DFT results

At the HSE06@PBE level, tetragonal Ba2ZrSnO6 [P4/mmm] shows a calculated bandgap of 3.94 eV. In experiments on BaZr0.5Sn0.5O3 (alloy, Pm-3m), the band gap is 4.2 eV (UV-vis diffuse reflectance at room temperature). At the SCAN level, hexagonal GeCdSeTe [P-6m2] shows a calculated bandgap of 0.00 eV.